formula & symmetry & system & experiment & method & volume [A^3/atom] \\
\hline
AlH3 & R-3c & +1% uniaxial strain along [0001] & unstrained AlH3 (Pnnm): volume = 9.52 Å³/atom (293 K, diffraction) & PET-OMAD-S (machine-learned potential) & 8 \\
magnesium dichloride & P4_2/mnm, No. 136 & - & MgCl2 (P-3m1): volume = 22.68 Å³/atom (diffraction) & PW91 & 23 \\
2H-CuGaO2 & P63/mmc & - & CuGaO2 (R-3m): volume = 11.32 Å³/atom (diffraction) & PBE & 11 \\
beryllium & P6_3/mmc, No. 194 & - & volume = 8.11 Å³/atom (diffraction) & PET-OMat-S (machine-learned potential) & 8 \\
PbRu3O8 & Cmmm, No. 65 & (001) plane strained biaxially by -1% & - & LDA & 11 \\
Ag12Sn3Sb & Pmm2, No. 25 & - & - & PET-OMat-S (machine-learned potential) & 20 \\
LaTaO4 & Cmc21 & -2.4% biaxial strain in the (001) plane & unstrained LaTaO4 (Cmc21): volume = 13.72 Å³/atom (diffraction) & PBE & 14 \\
Y2TiAlO6 & P4/mmm, No. 123 & - & - & SevenNet-l3i5 (machine-learned potential) & 11 \\